formula, symmetry, system, experiment, theory, remark, result
Sn2Ge2SSe3, Pm, 4 + 4 superlattice, -, rev-vdW-DF2, -, hole mass (harmonic mean over directions) 0.240 m_e
MgMnMo2O8, P-1, 2/2 superlattice, -, SCAN+rVV10, not the ground state, largest spin moment on one atom 4.363 μB
PdAg2Au2, Pmmn, 2/2 superlattice, -, HSE06, doubtful: it includes the strain energy of another functional's geometry, formation energy -0.10 eV/atom
AlGaS2Te, Imm2, 1 + 1 superlattice, -, LDA, -, volume 24.1 Å³/atom
MnVRh2, P4/mmm, 1 + 1 superlattice, -, PBEsol, not the ground state, volume 13.2 Å³/atom
LuCuSi, P6_3/mmc, -, -, r2SCAN, -, calculated band gap 0.00 eV
YLuBiO2, Cmmm, 1/1 superlattice, -, HSE06, -, calculated band gap 0.00 eV
Hf2Ga, I4/mcm, -, volume 19.74 Å³/atom (diffraction), r2SCAN, -, volume 19.5 Å³/atom
monoclinic Cu2SiS3, Cc, -, -, LDA, -, mean electron effective mass 0.26 m_e
HfZrGe2, Pmc2_1, 2/2 superlattice, -, vdW-DF3-opt1, doubtful: it includes the strain energy of another functional's geometry, formation energy -0.78 eV/atom
V2Ni3Pd3, Pmmn, 2 + 2 superlattice, -, r2SCAN, -, mean distance from Pd to its 12 nearest neighbours 2.681 Å
CrB-type NiB, -, -, -, LDA, -, density of states within about 0.4 eV of the Fermi level 0.301 states/eV per atom
Ba4Cu3Ag3, P2_1/m, 2/2 superlattice, -, PET-OMat-S (machine-learned potential), -, bulk modulus 25 GPa
Mg4NiPdAl2, P-3m1, 2/2 superlattice, -, r2SCAN, -, density 3.786 g/cm³; mean distance to the nearest neighbour 2.660 Å; lattice constant a 4.328 Å; lattice constant c 17.10 Å; mean distance from Pd to its 11 nearest neighbours 2.786 Å; mean distance from Ni to its 11 nearest neighbours 2.754 Å
Sr3Ca3Sn2O, P3m1, 1/1 superlattice, -, SOGGA, -, formation energy -1.03 eV/atom
L12 CrPt3, Pm-3m, -, "net moment 0.63 μB/atom (from the magnetisation, on an annealed alloy)", PBEsol, -, net magnetic moment 0.67 μB/atom
TaWAs2, Pmc21, 1 + 1 superlattice, -, PET-OMat-S (machine-learned potential), -, volume 17.3 Å³/atom
Ru2BC, P-6m2, 2/2 superlattice, -, RPA@r²SCAN, -, formation energy 0.12 eV/atom
Bi2Se2ICl, P3m1, 1/1 superlattice, -, r²SCAN+D3(BJ), -, calculated band gap 1.29 eV
α-AgAlO2, -, -, "band gap 3.2 eV (3-layer polytype, powder, diffuse reflectance)", HSE06, -, calculated band gap 2.84 eV
TmPdSb, F-43m, -, -, HSE06, "doubtful: the run may have ended in a false, metastable or unconverged electronic or spin state", density of states within about 0.4 eV of the Fermi level 1.535 states/eV per atom; spin polarisation near the Fermi level -89.51 %; largest spin moment on one atom 1.777 μB
NbIrNi4, F-43m, -, -, PET-OMat-S (machine-learned potential), -, longitudinal speed of sound in a polycrystal 5.764 km/s; transverse speed of sound in a polycrystal 3.125 km/s; elastic Debye temperature 449.8 K
In2AlGaSe6, R3m, 1/1 superlattice, -, rev-vdW-DF2, -, mean electron effective mass 0.10 m_e
Cs2NiRhS4, P2/m, 3/3 superlattice, -, HSE06, -, density of states within about 0.4 eV of the Fermi level 0.215 states/eV per atom; spin polarisation near the Fermi level 93.03 %; largest spin moment on one atom 1.348 μB